Compound & Space group & System & lab value & Theory & Remark & Result \\
\hline
Ta3Nb2Al6 & Cmmm & - & - & r2SCAN & - & volume 16.5 Å³/atom \\
Pb4SSeTe2 & C2 & - & - & PET-OMAD-S (machine-learned potential) & doubtful: the cells may differ in a second way, such as a distortion that only some of them made, so their differences needn't come from the stated change & energy relative to the Pmmm order -22.56 meV/atom \\
YPt2B2 & Fddd & - & - & PBEsol & without LO-TO splitting & top optical phonon 799 cm-1 \\
triclinic C$_{10}$H$_{16}$N$_2$O$_2$ & P$\bar{1}$ & at 1 GPa & - & G0W0+BSE & - & binding energy of the lowest direct exciton 1.276 eV; energy of the lowest bright exciton 3.890 eV; refractive index at 589 nm with excitons 1.781 \\
rhombohedral GeMg$_3$O$_4$ & R$\bar{3}$m & - & - & vdW-DF-C09 & doubtful: it includes the strain energy of another functional's geometry & energy of formation -2.43 eV/atom \\
Hf4BC3 & Pm-3m & - & - & PBEsol & - & density of states within about 0.2 eV of the Fermi level 0.254 states/eV per atom; shear modulus (Hill average) 163.4 GPa; Young's modulus (Hill average) 397.9 GPa; elastic constant C11 499.5 GPa; elastic constant C12 102.3 GPa; elastic constant C44 143.4 GPa \\
trigonal Cd$_3$Be$_5$S$_4$Se$_4$ & P3m1 & at 4 GPa & - & PBEsol & - & volume 18.2 Å³/atom \\
hexagonal Sc$_3$Ir$_2$Hg$_3$ & P$\bar{6}$2m & on the lattice of Sc3Ir2Ag3 & - & MS-B86bl & - & theoretical band gap 0.00 eV \\
cubic CuCr$_5$Se$_8$ & F$\bar{4}$3m & +2.4% biaxial strain in the (001) plane, other dimensions held & - & WC & - & net moment 1.07 μB/atom \\
tetragonal Y$_2$ZnAl & P4/mmm & - & - & r2SCAN & - & elastic Debye temperature 344.7 K \\
trigonal HgZn$_7$S$_6$Se$_2$ & P3m1 & - & - & PET-OMat-S (machine-learned potential) & - & lowest optical phonon at the zone centre (negative if imaginary) 24.15 cm⁻¹ \\
monoclinic ordered Y$_2$Si$_{2.5}$Ge$_{0.5}$ & C2/m & - & - & LDA & - & density of states within about 0.2 eV of the Fermi level 0.285 states/eV per atom \\
Nb4O5 & P42/nmc & +2.4% biaxial strain in the (100) plane & unstrained Nb4O5 (P42/nmc): volume 11.83 Å³/atom (diffraction) & r2SCAN & - & volume 12.2 Å³/atom \\
rhombohedral Li$_3$SbS$_3$ & R$\bar{3}$ & - & - & r2SCAN & - & volume 20.9 Å³/atom \\
hexagonal MnAl$_5$ & P$\bar{6}$2m & - & - & PBEsol+DMFT & - & theoretical band gap 0.00 eV \\
chalcopyrite CdGeP$_2$ & I$\bar{4}$2d & +2.4% biaxial strain in the (110) plane, other dimensions held & - & r2SCAN & - & median energy of the optical transitions 3.824 eV; energy relative to the unstrained cell 13.11 meV/atom; mean in-plane stress, positive in tension 3.787 GPa \\
MgSc2SnO6 & R3 & - & - & PBEsol & - & shear modulus (Hill average) 77.79 GPa; Young's modulus (Hill average) 201.9 GPa; elastic constant C11 291.7 GPa; elastic constant C12 139.3 GPa; elastic constant C13 102.8 GPa \\
trigonal ScInAlN$_3$ & P3m1 & -1.2% uniaxial strain along [0001] & - & HSE06 & - & theoretical smallest direct gap 2.032 eV \\
SeO3 & P-421c & - & volume 15.32 Å³/atom (diffraction) & MACE-MPA-0+D3(BJ) (machine-learned potential) & doubtful: it relaxed to a cell whose proportions differ from the given one's by over 8% & volume 17.0 Å³/atom \\
orthorhombic C$_8$O$_4$Te$_2$ & Pnnm & +2% biaxial strain in the (001) plane & - & DSH & - & theoretical band gap 2.84 eV \\
cubic MoCoSi & F$\bar{4}$3m & - & - & PET-OMat-S (machine-learned potential) & - & shear modulus (Hill average) 66.33 GPa; Young's modulus (Hill average) 176.9 GPa; energy relative to the Pnma structure 296.7 meV/atom; Poisson's ratio (Hill average) 0.333; longitudinal speed of sound in a polycrystal 6.101 km/s; transverse speed of sound in a polycrystal 3.051 km/s \\
tetragonal Ti$_2$TaMoNi$_2$ & P4mm & - & - & HSE06 & - & energy of formation -0.21 eV/atom \\
brookite (TiO$_2$) & - & -0.75% uniaxial strain along [100] & unstrained TiO2 (anatase, I41/amd): hole mass 0.8 m_e & r2SCAN & - & hole mass (harmonic mean over directions) 1.472 m_e; energy relative to the unstrained cell 0.491 meV/atom; uniaxial stress, positive in tension -1.535 GPa \\
tetragonal CS$_2$ & P4$_2$/mnm & at 2 GPa & - & rVV10 & - & volume 22.0 Å³/atom \\